ZrSSe (P3m1); PET-OMat-S+D3(BJ) (machine-learned potential); Hill-averaged shear modulus G_H: 27.08 GPa; Hill-averaged Young's modulus: 66.41 GPa; single-crystal elastic constant C11: 122.0 GPa; single-crystal elastic constant C12: 29.66 GPa; single-crystal elastic constant C13: 13.06 GPa; single-crystal elastic constant C33: 48.86 GPa
face-centered cubic copper; DFT-LDA (remark: doubtful); Hill-averaged shear modulus G_H: 64.34 GPa; Hill-averaged Young's modulus: 173.8 GPa; single-crystal elastic constant C11: 238.1 GPa; single-crystal elastic constant C12: 172.0 GPa; single-crystal elastic constant C44: 100.3 GPa; polycrystalline Poisson's ratio ν (Hill average): 0.351 [expt.: shear modulus = 45 GPa (291 K), Young's modulus = 130 GPa (fcc), C11 = 168.4 GPa (single crystal, 300 K), C12 = 123 GPa (fcc, single crystal, 298 K), C44 = 75.3 GPa, Poisson's ratio = 0.35 (298 K)]
monoclinic YSc2N3 (P2/m); PET-OMAD-S (machine-learned potential); Hill-averaged shear modulus G_H: 143.2 GPa; Hill-averaged Young's modulus: 342.1 GPa; polycrystalline Poisson's ratio ν (Hill average): 0.195; longitudinal sound speed in the polycrystalline material: 8.694 km/s; aggregate shear-wave velocity V_S: 5.352 km/s; θ_D from elastic constants: 763.1 K
MgCdZn3Te5 (R3m); PET-OMat-S (machine-learned potential); Hill-averaged shear modulus G_H: 16.52 GPa; Hill-averaged Young's modulus: 43.39 GPa; single-crystal elastic constant C11: 61.17 GPa; single-crystal elastic constant C12: 29.07 GPa; single-crystal elastic constant C13: 23.52 GPa; single-crystal elastic constant C33: 73.80 GPa
cubic Ni4Mn3Al (Im-3m); MACE-MPA-0 (machine-learned potential); Hill-averaged shear modulus G_H: 56.61 GPa; Hill-averaged Young's modulus: 151.8 GPa; single-crystal elastic constant C11: 181.7 GPa; single-crystal elastic constant C12: 147.5 GPa; single-crystal elastic constant C44: 118.7 GPa
Li2CdSnGa2 (R3m); MACE-MPA-0 (machine-learned potential); Hill-averaged shear modulus G_H: 17.18 GPa; Hill-averaged Young's modulus: 44.33 GPa; single-crystal elastic constant C11: 59.76 GPa; single-crystal elastic constant C12: 22.88 GPa; single-crystal elastic constant C13: 22.48 GPa; single-crystal elastic constant C33: 62.01 GPa
sulvanite-type copper niobium sulfide; GGA-PBE; Hill-averaged shear modulus G_H: 24.64 GPa; Hill-averaged Young's modulus: 60.96 GPa; single-crystal elastic constant C11: 90.78 GPa; single-crystal elastic constant C12: 12.51 GPa; single-crystal elastic constant C44: 17.92 GPa
monoclinic SnSi5 (C2/m); PET-OMat-S (machine-learned potential); Hill-averaged shear modulus G_H: 46.80 GPa; Hill-averaged Young's modulus: 115.9 GPa; polycrystalline Poisson's ratio ν (Hill average): 0.238; estimated Vickers hardness (empirical correlation): 7.068 GPa; longitudinal sound speed in the polycrystalline material: 6.555 km/s; aggregate shear-wave velocity V_S: 3.841 km/s
orthorhombic InGa2PAs2 (Imm2); GFN1-xTB (tight binding); Hill-averaged shear modulus G_H: 29.08 GPa; Hill-averaged Young's modulus: 75.87 GPa; polycrystalline Poisson's ratio ν (Hill average): 0.304; estimated Vickers hardness (empirical correlation): 4.392 GPa; longitudinal sound speed in the polycrystalline material: 4.540 km/s; aggregate shear-wave velocity V_S: 2.408 km/s
trigonal ordered Si0.5Ge0.5 (P3m1); GFN1-xTB (tight binding); Hill-averaged shear modulus G_H: 37.69 GPa; Hill-averaged Young's modulus: 97.24 GPa; single-crystal elastic constant C11: 134.7 GPa; single-crystal elastic constant C12: 54.43 GPa; single-crystal elastic constant C13: 41.29 GPa
rhombohedral Rh3Si2Se2 (R-3m); SevenNet-l3i5 (machine-learned potential); Hill-averaged shear modulus G_H: 52.43 GPa; Hill-averaged Young's modulus: 137.2 GPa; single-crystal elastic constant C11: 161.2 GPa; single-crystal elastic constant C12: 66.34 GPa; single-crystal elastic constant C13: 68.87 GPa; single-crystal elastic constant C33: 434.4 GPa
VCrN2 (Pmm2); PET-OMat-S (machine-learned potential); Hill-averaged shear modulus G_H: 246.3 GPa; Hill-averaged Young's modulus: 607.7 GPa; polycrystalline Poisson's ratio ν (Hill average): 0.234; longitudinal sound speed in the polycrystalline material: 10.39 km/s; aggregate shear-wave velocity V_S: 6.127 km/s; θ_D from elastic constants: 998.9 K
monoclinic MgAl4GeN6 (Cm); PET-OMAD-S (machine-learned potential); Hill-averaged shear modulus G_H: 102.8 GPa; Hill-averaged Young's modulus: 258.6 GPa; polycrystalline Poisson's ratio ν (Hill average): 0.258; longitudinal sound speed in the polycrystalline material: 9.271 km/s; aggregate shear-wave velocity V_S: 5.295 km/s; θ_D from elastic constants: 790.0 K
rhombohedral ordered Mg0.2Cd0.8O (R3m); MACE-MPA-0 (machine-learned potential); Hill-averaged shear modulus G_H: 20.73 GPa; Hill-averaged Young's modulus: 57.84 GPa; single-crystal elastic constant C11: 120.4 GPa; single-crystal elastic constant C12: 67.91 GPa; single-crystal elastic constant C13: 73.59 GPa; single-crystal elastic constant C33: 165.7 GPa
tetragonal Ca2ZrTiO6 (P4/mmm), using the Pb2ZrTiO6 cell parameters; MACE-MPA-0 (machine-learned potential); Hill-averaged shear modulus G_H: 76.36 GPa; Hill-averaged Young's modulus: 193.0 GPa; single-crystal elastic constant C11: 237.2 GPa; single-crystal elastic constant C12: 101.3 GPa; single-crystal elastic constant C13: 72.85 GPa; single-crystal elastic constant C33: 258.4 GPa
antifluorite Rb2Te (Fm-3m); GGA-PBE; Hill-averaged shear modulus G_H: 5.51 GPa; Hill-averaged Young's modulus: 14.24 GPa; single-crystal elastic constant C11: 19.69 GPa; single-crystal elastic constant C12: 7.32 GPa; single-crystal elastic constant C44: 5.10 GPa
Ti (Fm-3m); GFN1-xTB (tight binding); Hill-averaged shear modulus G_H: 63.17 GPa; Hill-averaged Young's modulus: 166.9 GPa; single-crystal elastic constant C11: 226.3 GPa; single-crystal elastic constant C12: 119.5 GPa; single-crystal elastic constant C44: 70.65 GPa [expt.: Ti (hcp, P63/mmc): Young's modulus = 106 GPa; Ti (α (hcp), P63/mmc): shear modulus = 45.6 GPa (293 K)]
monoclinic C7Si5 (C2); PET-MAD-S 1.6 (machine-learned potential); Hill-averaged shear modulus G_H: 193.3 GPa; Hill-averaged Young's modulus: 455.3 GPa; polycrystalline Poisson's ratio ν (Hill average): 0.178; estimated Vickers hardness (empirical correlation): 29.19 GPa; longitudinal sound speed in the polycrystalline material: 12.39 km/s; aggregate shear-wave velocity V_S: 7.753 km/s
trigonal AlCu2InO4 (P-3m1); GGA-PBE; Hill-averaged shear modulus G_H: 46.98 GPa; Hill-averaged Young's modulus: 126.6 GPa; single-crystal elastic constant C11: 183.9 GPa; single-crystal elastic constant C12: 81.15 GPa; single-crystal elastic constant C13: 97.31 GPa
trigonal ordered InP0.5As0.5 (P3m1); GGA-PBEsol; Hill-averaged shear modulus G_H: 28.22 GPa; Hill-averaged Young's modulus: 73.09 GPa; single-crystal elastic constant C11: 101.5 GPa; single-crystal elastic constant C12: 44.69 GPa; single-crystal elastic constant C13: 31.83 GPa; single-crystal elastic constant C33: 115.3 GPa
rutile vanadium dioxide (P4_2/mnm); MACE-MPA-0 (machine-learned potential) (remark: doubtful: it relaxed to a cell whose proportions differ from the given one's by over 8%); Hill-averaged shear modulus G_H: 85.25 GPa; Hill-averaged Young's modulus: 225.3 GPa; single-crystal elastic constant C11: 272.8 GPa; single-crystal elastic constant C12: 166.8 GPa; single-crystal elastic constant C13: 169.7 GPa; single-crystal elastic constant C33: 344.6 GPa
monoclinic ordered Sn0.25Ge0.375Si0.375 (Pm); SevenNet-0 (machine-learned potential); Hill-averaged shear modulus G_H: 17.33 GPa; Hill-averaged Young's modulus: 47.16 GPa
tetragonal TeMoO6 (P4mm); MACE-MPA-0 (machine-learned potential); Hill-averaged shear modulus G_H: 89.56 GPa; Hill-averaged Young's modulus: 223.8 GPa; single-crystal elastic constant C11: 296.8 GPa; single-crystal elastic constant C12: 175.0 GPa; single-crystal elastic constant C13: 42.88 GPa; single-crystal elastic constant C33: 260.2 GPa
hexagonal K3As (potassium arsenide) (P6_3/mmc), using the K3P cell parameters; DFT-LDA; Hill-averaged shear modulus G_H: 10.79 GPa; Hill-averaged Young's modulus: 28.07 GPa; single-crystal elastic constant C11: 43.11 GPa; single-crystal elastic constant C12: 20.61 GPa; single-crystal elastic constant C13: 8.86 GPa; single-crystal elastic constant C33: 48.53 GPa
CsCdBr3 (Pm-3m), on the lattice of CsPbBr3; DFT-LDA; Hill-averaged shear modulus G_H: 8.54 GPa; Hill-averaged Young's modulus: 20.72 GPa; single-crystal elastic constant C11: 23.66 GPa; single-crystal elastic constant C12: 6.24 GPa; single-crystal elastic constant C44: 8.43 GPa; polycrystalline Poisson's ratio ν (Hill average): 0.213 [expt.: unstrained CsCdBr3 (hexagonal, P63/mmc): shear modulus = 7.7 GPa (G66 component)]
monoclinic ZrHfSiGe (Pm); PET-MAD-S 1.6 (machine-learned potential); Hill-averaged shear modulus G_H: 76.51 GPa; Hill-averaged Young's modulus: 191.6 GPa
orthorhombic SrIrCd4 (Pmma); PET-MAD-S 1.6 (machine-learned potential); Hill-averaged shear modulus G_H: 18.94 GPa; Hill-averaged Young's modulus: 50.58 GPa
tetragonal Ga2AlPAs2 (I-4m2); PET-OMAD-S (machine-learned potential); Hill-averaged shear modulus G_H: 37.21 GPa; Hill-averaged Young's modulus: 94.67 GPa; single-crystal elastic constant C11: 127.7 GPa; single-crystal elastic constant C12: 27.58 GPa; single-crystal elastic constant C13: 52.40 GPa; single-crystal elastic constant C33: 102.8 GPa
tetragonal Be3MnCoZn3 (P-4m2); MACE-MPA-0 (machine-learned potential); Hill-averaged shear modulus G_H: 53.90 GPa; Hill-averaged Young's modulus: 142.9 GPa; single-crystal elastic constant C11: 159.4 GPa; single-crystal elastic constant C12: 126.2 GPa; single-crystal elastic constant C13: 120.4 GPa; single-crystal elastic constant C33: 178.3 GPa
monoclinic TiTaAl6 (C2/m); PET-OMAD-S (machine-learned potential); Hill-averaged shear modulus G_H: 86.35 GPa; Hill-averaged Young's modulus: 206.0 GPa
cubic lead titanate; optB88-vdW; Hill-averaged shear modulus G_H: 95.20 GPa; Hill-averaged Young's modulus: 242.1 GPa; single-crystal elastic constant C11: 288.4 GPa; single-crystal elastic constant C12: 120.6 GPa; single-crystal elastic constant C44: 103.6 GPa [expt.: C11 = 234 GPa (cubic paraelectric, 783 K), C44 = 62 GPa (cubic paraelectric, 783 K); PbTiO3 (P4mm): Young's modulus = 81 GPa (298 K)]
rhombohedral boron nitride; r²SCAN+rVV10; Hill-averaged shear modulus G_H: 101.9 GPa; Hill-averaged Young's modulus: 248.1 GPa; single-crystal elastic constant C11: 933.7 GPa; single-crystal elastic constant C12: 203.2 GPa; single-crystal elastic constant C13: -0.77 GPa [expt.: BN (cubic, F-43m): shear modulus = 405 GPa (polycrystal, 298 K, binderless sintered, grain size 2-12 um); BN (phase not stated): Young's modulus = 33.8 GPa (ceramic, 298 K, perpendicular to grain)]